crystal	symmetry	system	method	remark	net spin moment [μB/atom]	observed
PtFe5	Cmmm, #65	-	LDA (VWN)	-	2.28	-
Mn4Ir3RhSi4	Pm, #6	-	LAK	-	1.29	-
L21 MnRu2Si	-	under biaxial strain of +3% in the (001) plane	r2SCAN	-	0.78	-
LaYRu6Sn4	P6/mmm, #191	-	vdW-DF2	doubtful	0.21	-
brownmillerite Sr2Fe2O5	Ima2, #46	FM	PBEsol	-	0.88	-
RhCo2Ni	Pmm2, #25	-	revPBE	-	1.26	-
K2ReF4Cl2	P4/mmm	at 1.5 GPa	PBE	-	0.32	-
CsCl-type TiAu	-	-	TPSS	doubtful	0.51	-
Heusler Co2MnSi	-	-	AM05	-	1.25	saturation moment per atom 1.27 μB (ground state)
FeCl2	P4_2/mnm, #136	-	PBE	not the ground state	1.33	FeCl2 (R-3m): saturation moment per atom 1.467 μB (single crystal, in a saturating field, 4.2 K, saturation magnetisation above the metamagnetic transition)
monoclinic CuMnO2	-	uniaxial strain ε = -0.75% along [010]	PBE	doubtful: the smearing may have much effect on the result	1.00	-
Mn2Fe3	Fmmm, #69	uniaxial strain ε = +1.2% along [010]	PBEsol	-	1.60	-